Calculated properties

Ir4Cu5Al3 (P3m1, #156) by r2SCAN+rVV10 => density of states within about 0.4 eV of the Fermi energy 0.505 states/eV per atom
IrPdGe (P4/nmm) by r2SCAN meta-GGA => density of states within about 0.2 eV of the Fermi energy 0.624 states/eV per atom
Sb2S3 (R-3c, #167), at 1.5 GPa by HSE06 hybrid DFT => onset of the high-absorption region (α ≥ 10/μm) 2.384 eV, 589 nm reflectivity 32.72 %, optical constant n at 589 nm 3.673, k (589 nm) 0.037, optical constant n at 193 nm 1.785, k (193 nm) 2.277 [lab value: Sb2S3 (amorphous) at ambient pressure: refractive index 2.943 (at 800 nm, ellipsometry)]
Ga4Al2NSb5 (Pm, #6) by DFT (PBEsol) => atomic volume 25.4 Å3/atom
Li7Cu (Cmmm, #65), +1.5% shear deformation between [010] and [100] by HISS => density of states within about 0.2 eV of the Fermi energy 0.367 states/eV per atom, E_strain 0.185 meV/atom, shear stress 0.186 GPa
hexagonal U3O8, initial space group P-62m by HSE12s (remark: doubtful: it includes the strain energy of another functional's geometry) => relative energy vs. the Cmmm polymorph 74.53 meV/atom
Mo4CrW5Co2 (C2/m, #12) by HSE06 hybrid DFT => atomic volume 14.7 Å3/atom
MoZrSe3Te (Pm, #6) by MS-B86bl (remark: doubtful: it includes the strain energy of another functional's geometry) => formation energy per atom -0.66 eV atom⁻¹
Zr3O (P6322, #182), at 15 GPa by DFT (PBEsol) => calculated Eg 0.00 eV
Zr2TiCo3Cu6 (Fmmm) by r2SCAN meta-GGA => density of states within about 0.4 eV of the Fermi energy 0.380 states/eV per atom
C5H9NO6S (P-1, #2), +1.5% strain applied along the [001] axis by rVV10 => atomic volume 9.7 Å3/atom [lab value: unstrained C5H9NO6S (P-1): volume 10.08 Å³/atom (295 K, diffraction)]
HfTaAl (P63/mmc), on the lattice of TiTaAl by DFT (PBEsol) => density of states within about 0.2 eV of the Fermi energy 0.368 states/eV per atom, G_VRH 102.4 GPa, isotropic Young's modulus in the Voigt–Reuss–Hill (VRH) scheme 265.5 GPa, c11 373.5 GPa, c12 180.6 GPa, c13 99.02 GPa
Zn2Si2As3Sb (C2) by DFT (PBEsol) => lowest zone-center optical phonon frequency (negative if imaginary) 65.42 cm^-1
MnBr2 (C2/m, #12) by r2SCAN+D3(BJ) => atomic volume 26.6 Å3/atom
Ce2N2Cl5 (Cmmm, #65) by DFT (PBEsol) => formation energy per atom -1.00 eV atom⁻¹
Nb4Co3Ni3Cu2 (Pm), +1.6% biaxial strain in the (001) plane by PET-MAD-S 1.6 (machine-learned potential) => E_strain 6.770 meV/atom, average of the two in-plane principal stresses (tension taken as positive) 5.279 GPa
YIn2AlN4 (P4/mmm, #123) by RPA@r2SCAN => formation energy per atom -0.54 eV atom⁻¹
Ru2BiO6 (P-31m, #162) by DFT (PBEsol) => atomic volume 12.5 Å3/atom
Zn2AgS4 (Fd-3m, #227), in the unit cell of Co2AgS4 by DFT (PBEsol) => density of states within about 0.4 eV of the Fermi energy 0.650 states/eV per atom
MnV5B8 (C2, #5) by DFT (PBEsol) => atomic volume 8.2 Å3/atom
C6H5BrN2 (P-1, #2), at 1 GPa by rVV10 => calculated minimum direct band gap 1.805 eV
HgZn5STe3Se2 (Pm, #6) by HSE06 hybrid DFT => mean distance d_avg of the 4 nearest atoms from the Hg site 2.705 Å
Ta5Al (Cmmm, #65), +0.75% strain applied along the [010] axis by EAM (force field) (remark: doubtful: it relaxed to a cell whose proportions differ from the given one's by over 8%) => atomic volume 18.2 Å3/atom
Zn2Sn2As3P (C2, #5) by GW (G0W0@HSE06) => calculated Eg 1.07 eV